Calculated properties

According to PET-OMAD-S (machine-learned potential), Ti3Sb (Pm-3n) has a Hill shear modulus of 36.01 GPa, a Young's modulus (Voigt–Reuss–Hill average) of 97.48 GPa, a single-crystal elastic constant C11 of 191.2 GPa, a single-crystal elastic constant C12 of 70.57 GPa, a single-crystal elastic constant C44 of 25.16 GPa and a ν_H of 0.353.
At the PBEsol level, rutile GeO2 (#136) (-1.2% biaxial strain in the (001) plane) shows a Hill shear modulus of 135.3 GPa, a Young's modulus (Voigt–Reuss–Hill average) of 344.3 GPa, a single-crystal elastic constant C11 of 320.6 GPa, a single-crystal elastic constant C12 of 206.8 GPa and a single-crystal elastic constant C13 of 182.3 GPa. As measured, unstrained GeO2 (P42/mnm) has a C11 of 337.2 GPa (single crystal, ultrasonics) and a C13 of 187.4 GPa (single crystal, ultrasonics). As measured, unstrained GeO2 (rutile structure, P42/mnm) has a C12 of 188.2 GPa (298 K). As measured, unstrained GeO2 (tetragonal, P42/mnm) has a shear modulus of 150 GPa and a Young's modulus of 378 GPa (isotropic average).
At the PET-OMAD-S (machine-learned potential) level, Na3AgBr4 (#221) shows a Hill shear modulus of 12.80 GPa, a Young's modulus (Voigt–Reuss–Hill average) of 33.60 GPa, a Γ-point frequency of the computational cell's topmost phonon branch of 164.8 1/cm, an excess enthalpy over a mechanical mixture of Fm-3m AgBr and Fm-3m NaBr of 5.226 meV atom⁻¹, a ν_H of 0.312 and a longitudinal wave velocity of the polycrystalline aggregate of 3.364 km s⁻¹.
At the PET-OMAD-S (machine-learned potential) level, MoSi2-type TaNi2 shows a Hill shear modulus of 71.48 GPa, a Young's modulus (Voigt–Reuss–Hill average) of 192.9 GPa, a single-crystal elastic constant C11 of 264.8 GPa, a single-crystal elastic constant C12 of 230.9 GPa, a single-crystal elastic constant C13 of 132.0 GPa and a single-crystal elastic constant C33 of 407.0 GPa.
At the PBEsol level, Ga2AlN3 (I-4m2) (+1% biaxial strain in the (001) plane) shows a Hill shear modulus of 108.6 GPa, a Young's modulus (Voigt–Reuss–Hill average) of 272.8 GPa, a single-crystal elastic constant C11 of 364.2 GPa, a single-crystal elastic constant C12 of 52.56 GPa and a single-crystal elastic constant C13 of 148.0 GPa.
According to PET-OMat-S (machine-learned potential), MgZnSe2 (#156) has a Hill shear modulus of 19.59 GPa, a Young's modulus (Voigt–Reuss–Hill average) of 51.84 GPa, a single-crystal elastic constant C11 of 76.22 GPa, a single-crystal elastic constant C12 of 37.77 GPa, a single-crystal elastic constant C13 of 30.66 GPa and a single-crystal elastic constant C33 of 88.97 GPa.
According to PET-OMAD-S (machine-learned potential), α-MoB has a Hill shear modulus of 175.3 GPa, a Young's modulus (Voigt–Reuss–Hill average) of 435.9 GPa, a single-crystal elastic constant C11 of 485.9 GPa, a single-crystal elastic constant C12 of 182.0 GPa, a single-crystal elastic constant C13 of 182.1 GPa and a single-crystal elastic constant C33 of 480.7 GPa. Experiment gives MoB (I41/amd) a Young's modulus of 345 GPa (α, 298 K).
At the PET-OMAD-S (machine-learned potential) level, antifluorite Li2Te (#225) shows a Hill shear modulus of 15.36 GPa, a Young's modulus (Voigt–Reuss–Hill average) of 38.85 GPa, a single-crystal elastic constant C11 of 43.75 GPa, a single-crystal elastic constant C12 of 19.41 GPa, a single-crystal elastic constant C44 of 17.94 GPa and a Γ-point frequency of the computational cell's topmost phonon branch of 383.4 1/cm.